Computed values

With GFN1-xTB (tight binding), we obtain for Ti₃NbC₄ in P4̄3m (remark: without LO-TO splitting) a highest Γ-point phonon frequency of 646 cm^-1.

With GGA-PBE, we obtain for magnesium tin nitride in R3m (using the MgGeN₂ cell parameters) (remark: without LO-TO splitting) a highest Γ-point phonon frequency of 745 cm^-1.

Calculations on Al2InN3 in I4/mmm (on the lattice of Sc2InN3) with GGA-PBEsol (remark: without LO-TO splitting) yield a highest Γ-point phonon frequency of 595 cm^-1.

Calculations on rutile tungsten dioxide with PET-OMAD-S (machine-learned potential) (remark: without LO-TO splitting) yield a highest Γ-point phonon frequency of 736 cm^-1.

Calculations on K₂TlBiCl₆ in Fm3̄m with GGA-PBEsol (remark: without LO-TO splitting) yield a highest Γ-point phonon frequency of 269 cm^-1.

Calculations on cupric oxide in P4₂/mmc (uniaxial strain ∥ [110]: +1%) with GGA-PBE (remark: without LO-TO splitting) yield a highest Γ-point phonon frequency of 517 cm^-1. Experimentally, unstrained CuO (monoclinic (tenorite), C2/c) has a highest zone-centre phonon of 625 cm⁻¹ (powder, 300 K, Raman spectroscopy).

With LDA, we obtain for TlSe-type thallium indium disulfide (under +4.5% shear between [001] and [100]) (remark: without LO-TO splitting) a highest Γ-point phonon frequency of 336 cm^-1.

With PET-OMat-S (machine-learned potential), we obtain for Mn₂NiAgSb₂ in R3m (remark: without LO-TO splitting) a highest Γ-point phonon frequency of 226 cm^-1.

With MACE-MPA-0 (machine-learned potential), we obtain for 3C-silicon carbide in F4̄3m (+1% biaxial strain parallel to (001)) (remark: without LO-TO splitting) a highest Γ-point phonon frequency of 736 cm^-1. When unstrained SiC (3C (zinc blende), F-43m) is measured, the highest zone-centre phonon is 797.5 cm⁻¹ (292 K, FTIR reflectance).

With GGA-PBE, we obtain for TlAlSSe in P4/mmm (remark: without LO-TO splitting) a highest Γ-point phonon frequency of 200 cm^-1.

Calculations on Sc₂PCl in Fmmm with SevenNet-0 (machine-learned potential) (remark: doubtful: it relaxed to a cell whose proportions differ from the given one's by over 8%; without LO-TO splitting) yield a highest Γ-point phonon frequency of 333 cm^-1.

With MACE-MPA-0 (machine-learned potential), we obtain for wurtzite aluminum nitride (-1% biaxial strain parallel to (0001)) (remark: without LO-TO splitting) a highest Γ-point phonon frequency of 732 cm^-1. As measured, AlN (F-43m) has a highest zone-centre phonon of 646 cm⁻¹ (film, infrared spectroscopic ellipsometry).

Calculations on WNb in Pm3̄m with r²SCAN (remark: without LO-TO splitting) yield a highest Γ-point phonon frequency of 234 cm^-1.

With GGA-PBE, we obtain for Li₂MnCoP₂ in P4̄m2 (+0.5% biaxial strain parallel to (001)) (remark: without LO-TO splitting) a highest Γ-point phonon frequency of 409 cm^-1.

With SevenNet-l3i5 (machine-learned potential), we obtain for W₂TiRuO₈ in P2/m (remark: doubtful: it relaxed to a cell whose proportions differ from the given one's by over 8%; without LO-TO splitting) a highest Γ-point phonon frequency of 579 cm^-1.

With r²SCAN, we obtain for orthorhombic tridymite (SiO2) in C2221 (+1.6% uniaxial strain along [100], other dimensions held) (remark: without LO-TO splitting) a highest Γ-point phonon frequency of 1263 cm^-1. In experiments on unstrained SiO2 (P42/mnm), the highest zone-centre phonon is 966.2 cm⁻¹ (Raman).

With PET-OMat-S (machine-learned potential), we obtain for L12 Pt₃Ag in Pm3̄m (biaxially strained by +1.5% in the (110) plane, cell otherwise fixed) (remark: without LO-TO splitting) a highest Γ-point phonon frequency of 178 cm^-1.

Calculations on Cu3Au-type PdCu₃ (-1% biaxial strain parallel to (001)) with GGA-PBEsol (remark: without LO-TO splitting) yield a highest Γ-point phonon frequency of 256 cm^-1.

Calculations on zinc oxide in P4/nmm with LDA (remark: without LO-TO splitting) yield a highest Γ-point phonon frequency of 599 cm^-1. Measurements on ZnO (P63mc) find a highest zone-centre phonon of 552 cm⁻¹ (the silent B1 mode, at 10 K, by inelastic neutron scattering, on a single crystal).

Calculations on ordered In₀.₅Ga₀.₅Sb in P3m1 (under +4.5% shear between [112̄0] and [11̄00]) with r²SCAN (remark: without LO-TO splitting) yield a highest Γ-point phonon frequency of 208 cm^-1.

Calculations on tantalum nitride in P6₃/mmc with MACE-MPA-0 (machine-learned potential) (remark: without LO-TO splitting) yield a highest Γ-point phonon frequency of 622 cm^-1.

With PET-OMat-S (machine-learned potential), we obtain for ordered Mg₀.₇₅Zn₀.₂₅S in Pm3̄m (using the Mg₃ZnSe₄ cell parameters) (remark: without LO-TO splitting) a highest Γ-point phonon frequency of 215 cm^-1.

With GGA-PBEsol, we obtain for HfAl in P4/mmm (remark: without LO-TO splitting) a highest Γ-point phonon frequency of 278 cm^-1.

With PBE+D4, we obtain for InBP₂ in P4̄m2 (+2% biaxial strain parallel to (001)) (remark: without LO-TO splitting) a highest Γ-point phonon frequency of 627 cm^-1.